First-principles data

compound	system	experimental value	method	atomic volume [A^3/atom]
A15 Ti3Au	no spin	Ti3Au (Pm-3n): volume 16.54 Å³/atom (diffraction)	r²SCAN	16.4